Computed values

Experimentally, unstrained Nb (Im-3m) has a volume of 17.98 Å³/atom (diffraction). Calculations on Nb in Im-3m (-1% biaxial strain in the (001) plane) with r²SCAN yield a volume of 17.8 Å³ per atom.

Calculations on Ge3 O8 Si1 in No. 1 with LDA yield a calculated band gap of 3.92 eV.

With BEEF-vdW, we obtain for As1 Hf4 O2 Te1 in No. 187 a density of states within about 0.2 eV of the Fermi level of 0.601 states/eV per atom.

With GGA-PBEsol, we obtain for YOH in R-3m (remark: without LO-TO splitting) a highest zone-center phonon frequency of 1106 cm⁻¹.